Calculated properties

PET-MAD-S 1.6 (machine-learned potential) run on hexagonal Zr₂Se (P6₃/mmc), +1.5% (112̄0) biaxial strain finished: volume = 22.3 Å³/atom [expt.: unstrained Zr2Se (Pnnm): volume = 19.98 Å³/atom (diffraction)]